BLYP gives cubic CdIn₇ (Fm3̄m, cubic) (remark: doubtful) a density of states within about 0.2 eV of the Fermi level of 0.534 states/eV per atom.
HSE gives triclinic MgGaAlSe₃Te (P1, triclinic) a computed smallest direct gap of 2.997 eV, a shear modulus (Hill average) of 19.23 GPa, a Young's modulus (Hill average) of 48.89 GPa, a Poisson's ratio (Hill average) of 0.271, a longitudinal speed of sound in a polycrystal of 3.812 km/s and a transverse speed of sound in a polycrystal of 2.136 km/s.
GGA-PBEsol gives rhombohedral Hg₃Zn₂Te₅ (R3̄m, rhombohedral) a volume of 25.4 Å³/atom.
GGA-PBEsol predicts that cubic Fe₂MnNi (Fm3̄m, cubic) has a formation energy of 0.17 eV/atom.
B3LYP predicts that LiAcFeH6 (P3m1) (-0.5% uniaxial strain along [0001]) has a computed band gap of 3.13 eV.
r²SCAN predicts that rhombohedral Ga₄NAs₂P (R3m, rhombohedral) has a density of states within about 0.2 eV of the Fermi level of 0.053 states/eV per atom.
r²SCAN gives Li2ThBi2 (P-3m1) (at 3 GPa) a volume of 26.8 Å³/atom.
r2SCAN+SOC predicts that orthorhombic AuIn (Pnma, orthorhombic) (+3.6% strain applied along the [100] axis) (remark: doubtful) has an energy relative to the unstrained cell of 3.060 meV/atom.
DFT-LDA predicts that Y3Pd2Al7 (R-3m) has a density of states within about 0.4 eV of the Fermi level of 0.495 states/eV per atom.
HSE06+D3(BJ) gives Hf3ZrSe3Te5 (P3m1) (at 3 GPa) a computed band gap of 0.00 eV.
HSE gives Rb2LiAuH6 (I4/mmm) (+0.5% uniaxial strain along [100]) a volume of 16.5 Å³/atom.
vdW-DF predicts that monoclinic C₄H₈N₂O₄ (C2/m, monoclinic) has a volume of 9.7 Å³/atom. In experiments on C4H8N2O4 (C2/m), the volume is 9.35 Å³/atom (diffraction).
r²SCAN predicts that hexagonal Na₂TaVS₄ (P6̄, hexagonal) has a mean electron effective mass of 0.64 m_e.
GGA-PBEsol gives Ag6CdGe (P4/mmm) a lowest optical phonon at the zone centre (negative if imaginary) of 71.76 cm⁻¹.
HSE gives rhombohedral Ca₂SnBiO₆ (R3, rhombohedral) a density of states within about 0.2 eV of the Fermi level of 0.183 states/eV per atom.
GGA-PBEsol gives hcp Sn a lattice constant a of 3.373 Å, a lattice constant c of 5.332 Å, a density of 7.505 g/cm³ and a mean distance to the nearest neighbour of 3.301 Å. As measured, Sn (I41/amd) has a density of 7.287 g/cm³ (298 K).